{"formula": "platinum diselenide", "case": "nanosheet, in-plane uniaxial ε = +1%, ⊥ shortest lattice translation", "xc": "WC", "calculated E_gap [eV]": 1.4}
{"formula": "GaBN2", "sg": "Aem2", "xc": "HSE06@PBE", "calculated E_gap [eV]": 3.9}
{"formula": "LaSc4InN6", "sg": "C2/m", "xc": "PET-OMAD-S (machine-learned potential)", "B_0 [GPa]": 160}
{"formula": "B2 RuTi", "sg": "Pm-3m, no. 221", "case": "ε_[001] = +3%, uniaxial", "xc": "GGA-PBEsol", "frequency of the lowest Γ-point optical mode (negative values denote imaginary frequencies) [cm⁻¹]": 217.6}
{"formula": "HfN4Nb2V", "sg": "Pmm2, no. 25", "xc": "MACE-MPA-0 (machine-learned potential)", "volume per atom [A^3/atom]": 11}
{"formula": "GeO4Si", "sg": "C2221, no. 20", "xc": "r2SCAN meta-GGA", "conduction-band effective mass [m0]": 0.51}
{"formula": "scandium aluminate", "sg": "R32, no. 155", "case": "ε_[0001] = +1%, uniaxial", "xc": "rigid-ion Morse (force field)", "volume per atom [A^3/atom]": 10, "experimental value": "unstrained ScAlO3 (Pnma): volume = 9.30 Å³/atom (diffraction)"}
{"formula": "Hf2NbO8Zr", "sg": "P-4m2, no. 115", "xc": "GGA-PBE", "remark": "doubtful", "DOS within ~0.4 eV of E_F [states/eV per atom]": 0.262}